Simulation summary

formula & space group & case & theory & remark & result & lab value \\
\hline
V-Au compound VAu$_2$ & P6/mmm & - & MACE-MPA-0 (machine-learned potential) & not the ground state & atomic volume 17 Å^3/atom & VAu2 (Cmcm): volume 15.93 Å³/atom (diffraction) \\
Li$_6$PO$_5$I & F$\bar{4}$3m & +3% biaxial strain in (001), no Poisson relaxation & hybrid DFT (HSE06) & - & computed E$_g$ 6.5 eV & - \\
Co5Pd4Ni & P3m1 & +1% uniaxial strain along [1-100] & DFT-PBEsol & - & unit cell dimension a 2.631 Å; length of lattice vector c 20.73 Å; theoretical density 10.48 g cm⁻³; mean nearest-neighbour distance 2.502 Å; d$_{min}$(Ni–first shell) 2.427 Å; first-shell Ni bond distance (max.) 2.631 Å & - \\
InGa$_4$As$_3$Bi$_2$ & R3m & - & DFT (LDA) & doubtful: it includes the strain energy of another functional's geometry & formation energy -0.1 eV per atom & - \\
Zn4S2SeTe & I-42m & - & PET-MAD-S 1.6 (machine-learned potential) & - & K$_0$ 62 GPa & - \\
face-centered cubic Pd & - & - & DFT (r2SCAN) & - & speed of sound (shear waves, polycrystal) 1.873 km/s; Debye temperature derived from elastic moduli 255.9 K & transverse speed of sound 1900 m/s, or 1.9 km/s (fcc), Debye temperature 271 K (compiled low-temperature limit) \\
Hf$_3$Si$_3$N$_8$ & R3 & +4.5% biaxial strain in (0001), no Poisson relaxation & MS2 & doubtful & directional harmonic mean hole mass ⟨1/m$_h$*⟩⁻¹ 2.427 m₀ & - \\
Ca2ZnSb2 & C2/m & - & r²SCAN+SOC & - & atomic volume 27 Å^3/atom & - \\
zirconium sulfide (ZrS$_3$) & Cmcm & uniaxially strained by +1% along [001] & HSE06+D3 & - & first-shell Zr bond distance (max.) 2.711 Å; mean transverse normal strain -0.242 % & - \\
NbPd3Zn2 & P4/mmm & - & DFT (r2SCAN) & - & unit cell dimension a 2.861 Å; length of lattice vector c 10.76 Å; theoretical density 10.23 g cm⁻³; mean nearest-neighbour distance 2.672 Å & - \\
NaScO2 & R-3m & - & PBEsol+U & doubtful: the cell is unstable against strain in DFT & C$_{11}$ 201.1 GPa; C$_{12}$ 55.07 GPa; C$_{13}$ 32.39 GPa; C$_{33}$ 288.2 GPa; C$_{44}$ -28.93 GPa & - \\
CaLaPt2Si4 & Amm2 & - & N12 & - & formation energy -0.9 eV per atom & - \\